Calculated properties

formula & symmetry & case & experiment & method & remark & result \\
\hline
Sc3In3TiSe8 & R-3m, No. 166 & - & - & PET-OMAD-S+D3(BJ) (machine-learned potential) & - & compression modulus 44 GPa \\
Fe2CuAl3 & P4/mmm & - & - & DFT-PBEsol & - & compression modulus 170 GPa \\
Pb7S5SeTe & R3m, No. 160 & - & - & DFT (r2SCAN) & - & elastic modulus C33 78.73 GPa; elastic modulus C44 45.43 GPa; Hill-averaged Poisson ratio 0.263; speed of sound (longitudinal, polycrystalline) 3.518 km/s; polycrystalline transverse sound velocity 1.995 km/s; Debye temperature derived from elastic moduli 217.2 K \\
Ir2PdZn4 & I4/mmm, No. 139 & - & - & PET-OMAD-S (machine-learned potential) & without LO-TO splitting & top zone-centre optical mode 262 cm⁻¹ \\
CsNaS & P63/mmc, No. 194 & - & CsNaS (P4/nmm): volume 30.43 Å³/atom (diffraction) & PET-OMAD-S (machine-learned potential) & - & atomic volume 31.1 Å^3/atom \\
ScTiO & P4/nmm, No. 129 & - & - & SevenNet-0 (machine-learned potential) & - & atomic volume 13.7 Å^3/atom \\
In2Ga2SbN5 & R3m, No. 160 & - & - & rev-vdW-DF2 & - & D(E) averaged from about 0.2 eV below to about 0.2 eV above EF 0.369 states/eV per atom \\
wolframite indium orthoniobate & - & [100], [010] shear strain component = +1.5% & - & DFT-PBEsol & - & lowest optical-branch frequency at the BZ center (negative for an imaginary mode) 114.6 cm⁻¹ \\
PtAlO2 & R-3m, No. 166 & - & - & DFT-PBEsol & - & D(E) averaged from about 0.2 eV below to about 0.2 eV above EF 0.141 states/eV per atom; polycrystalline shear modulus in the Voigt-Reuss-Hill approximation 116.7 GPa; E_VRH 300.3 GPa; elastic modulus C11 388.1 GPa; elastic modulus C12 136.7 GPa; elastic modulus C13 98.13 GPa \\
CdPbAs2 & P-4m2, No. 115 & - & - & DFT-PBEsol & - & E_form 0.08 eV per atom \\
B3P2Sb & Imm2 & +1.2% uniaxial strain along [100] & - & PET-OMat-S (machine-learned potential) & - & atomic volume 13.8 Å^3/atom \\
TaW4 & I4/m, No. 87 & - & - & MACE-MPA-0 (machine-learned potential) & without LO-TO splitting & top zone-centre optical mode 199 cm⁻¹ \\
Zr2VFe3 & R-3m, No. 166 & under 4 GPa pressure & - & MACE-MPA-0 (machine-learned potential) & without LO-TO splitting & top zone-centre optical mode 300 cm⁻¹ \\
cooperite (platinous sulfide) & - & [110], [001] shear strain component = +0.75% & - & DFT-PBEsol & - & elastic strain energy 0.092 meV per atom; σ_shear 0.213 GPa \\
In4PAsSb2 & Amm2, No. 38 & - & - & DFT-PBEsol & - & polycrystalline shear modulus in the Voigt-Reuss-Hill approximation 23.67 GPa; E_VRH 61.37 GPa; Hill-averaged Poisson ratio 0.297; Vickers hardness HV from an empirical formula 3.573 GPa; speed of sound (longitudinal, polycrystalline) 3.859 km/s; polycrystalline transverse sound velocity 2.075 km/s \\
Cd4Bi6O13 & Amm2, No. 38 & - & - & DFT (r2SCAN) & without LO-TO splitting & top zone-centre optical mode 694 cm⁻¹ \\
Mg2Zn2SeTe3 & P-4m2, No. 115 & using the Cd2Zn2SeTe3 cell parameters & - & hybrid DFT (HSE06) & - & calculated electronic band gap 2.44 eV \\
PbCdSSe & P3m1, No. 156 & using the PbHgSSe cell parameters & - & DFT (r2SCAN) & - & average distance from each atom to its closest neighbor 2.634 Å; average distance from the Cd site to its 4 nearest neighbors 2.645 Å \\
YbPdCu4 & F-43m, No. 216 & - & - & DFT (r2SCAN) & doubtful: two programs disagree under PBEsol & E_form -0.30 eV per atom \\
Ge3Ga3Sb3SeS2 & P31m, No. 157 & uniaxially strained by +2% along [11-20], zero transverse strain & - & rVV10 & - & elastic strain energy 2.668 meV per atom; applied uniaxial stress (σ > 0 for tension) 1.542 GPa \\
Rb2CaCl2I2 & I4/mmm & - & - & DFT-PBEsol & - & ε(0) 8.2 \\
CaIn2GaAl & I-4m2, No. 119 & - & - & DFT-PBEsol & - & lowest optical-branch frequency at the BZ center (negative for an imaginary mode) -50.05 cm⁻¹ \\
La4CuIn3 & Pmm2, No. 25 & - & - & hybrid DFT (HSE06) & - & D(E) averaged from about 0.2 eV below to about 0.2 eV above EF 0.706 states/eV per atom \\
ordered Cd0.75Zn0.25Te & P-43m, No. 215 & - & - & PET-MAD-S 1.6 (machine-learned potential) & - & average lattice thermal conductivity at 300 K 4.788 W/m-K; mean phonon thermal conductivity κph at 300 K, excluding phonon-isotope scattering 4.858 W/m-K \\
AcCuF6 & C2/m, No. 12 & - & - & HISS & - & maximum spin magnetic moment on a single atom 1.362 Bohr magnetons \\
Ta8In & I4/mmm, No. 139 & using the Ta8Al cell parameters & - & MS0 & - & D(E) averaged from about 0.2 eV below to about 0.2 eV above EF 0.911 states/eV per atom \\
ScZrInGa & P4mm & - & - & optB88-vdW & doubtful & mean Fermi velocity ⟨vF⟩ 2.490 10⁵ m/s \\
Pb4SeS2Te & C2/m, No. 12 & - & - & HSEsol & - & atomic volume 28.1 Å^3/atom \\
RuTiAl & I4mm, No. 107 & - & - & vdW-DF2 & - & D(E) averaged from about 0.2 eV below to about 0.2 eV above EF 1.194 states/eV per atom; mean Fermi velocity ⟨vF⟩ 1.738 10⁵ m/s; degree of spin polarisation around EF -4.25 %; maximum spin magnetic moment on a single atom 0.307 Bohr magnetons \\
Hf2CoN & Cmcm & -1.6% uniaxial strain along [010] & - & DFT (r2SCAN) & - & atomic volume 13.7 Å^3/atom \\
ordered Cd0.5Hg0.5Se & Cm, No. 8 & (001) biaxial strain, ε = +1.5% & - & N12 & without LO-TO splitting & top zone-centre optical mode 172 cm⁻¹ \\
La3TaO7 & C2221 & - & La3TaO7 (orthorhombic weberite, Cmcm): band gap 4.6 eV & DFT (r2SCAN) & - & calculated electronic band gap 4.17 eV \\